Calculated properties

## scheelite-type LaAsO4, (0 0 1) face
r²SCAN results
adsorption energy of whole H2 in r2SCAN: -0.12 eV

## Ca3GeN [Pm-3m], (1 0 0) face
RPBE results
remark: on the CaGe side of (100), next to Ca and Ge
barrier to splitting gaseous N2 in RPBE: 1.43 eV
energy of N2's fragments side by side in RPBE: 0.58 eV

## Cu15AgBa16O24 [Cm]
r2SCANh results
volume: 21.2 Å³/atom

## CaB4O6F2 [P-1]
r²SCAN results
formation energy: -2.95 eV/atom

## Ga11Si36BC36N12 [Cm]
HSE results
calculated band gap with spin-orbit coupling: 3.63 eV

## RuMg3O6 [R-3], (10-11) face
r²SCAN results
remark: on the MgO side of (10−11), next to O
energy of H2's fragments side by side in r2SCAN: -5.02 eV

## FeTaSi2 [Immm], (1 0 1) face
r²SCAN results
surface energy: 2.29 J/m2

## Cu2P7 [C2/m], (1 1 -1) face
r²SCAN results
surface energy: 0.69 J/m2

## In2CsBr3 [Pmc21]
r2SCAN+rVV10 results
shear modulus: 6 GPa
Young's modulus: 16 GPa

## Ir5Mn [C2/m]
r²SCAN results
volume: 14.0 Å³/atom

## rock-salt CrN [Fm-3m], interstitial C
r²SCAN results
binding energy of one added C atom: -5.36 eV
volume that one added C atom takes up: 11.3 Å³
change of the cell's net moment with one C atom added: 0.00 μB

## BaS3 [P-421m]
r²SCAN results
density: 3.85 g/cm³
energy above competing phases: -28 meV/atom
cohesive energy: 4.01 eV/atom
experiment: density = 3.94 g/cm³

## beta-WB [Cmcm], spin polarization neglected
r²SCAN results
volume: 10.3 Å³/atom
experiment: WB (I41/amd): volume = 10.27 Å³/atom (diffraction)

## Ta2NdN4 [Pnma]
r²SCAN results
density: 10.88 g/cm³
energy above competing phases: 52 meV/atom
states at Fermi level: 0.33 per eV per atom

## Sn2Cu9Y [P4/mbm], (0 0 1) face
r²SCAN results
adsorption energy of whole CO2 in r2SCAN: -0.32 eV

## SnLi2TeO6 [Pnn2]
r²SCAN results
depth of the self-trapped hole's level: 2.12 eV
hole self-trapping energy: 0.77 eV

## AgZr23N12 [Pmm2], no spin
r²SCAN results
density: 6.78 g/cm³
cohesive energy: 6.59 eV/atom
states at Fermi level: 0.42 per eV per atom

## stannite GaZn2CuSe4 [I-42m]
HSE06+D3 results
calculated band gap: 1.95 eV

## Bi2Se2S [Pnma]
HSE results
calculated band gap: 1.54 eV

## MnMgB2O5 [P-1]
r²SCAN results
magnetic moment: 0.00 μB/atom

## Zn9Ni2Zr3 [Immm]
r²SCAN results
volume: 15.2 Å³/atom

## InBiS [C2/m]
HSE results
calculated band gap: 0.78 eV

## Cu28YLa3O48 [Fm-3]
r2SCAN+U results
volume: 9.7 Å³/atom

## half-Heusler CoZrSb
r²SCAN results
bulk modulus: 146 GPa
experiment: bulk modulus = 135 GPa

## CoNi2AlSi5 [C2/c]
r²SCAN results
bulk modulus: 174 GPa

## SnIn2Te [I-42d]
HSE results
calculated least direct gap: 0.32 eV
calculated band gap with spin-orbit coupling: 0.12 eV

## MgDy2Se4 spinel
GGA-PBEsol results
energy to lift an f electron into the empty bands, in the Hubbard-I limit: 5.2 eV

## monoclinic Nb6C5
r2SCAN+rVV10 results
volume: 12.2 Å³/atom
experiment: volume = 12.00 Å³/atom (diffraction)

## Mg2NbN3 [Cmcm]
HSE06+D3 results
volume: 11.8 Å³/atom

## Al2Zr [Fd-3m]
r²SCAN results
shear modulus: 104 GPa
Young's modulus: 244 GPa

## ScHfTaO6 [P321]
r²SCAN results
bulk modulus: 213 GPa

## Ga5Hg4CsSe12 [P1]
HSE results
calculated band gap: 1.76 eV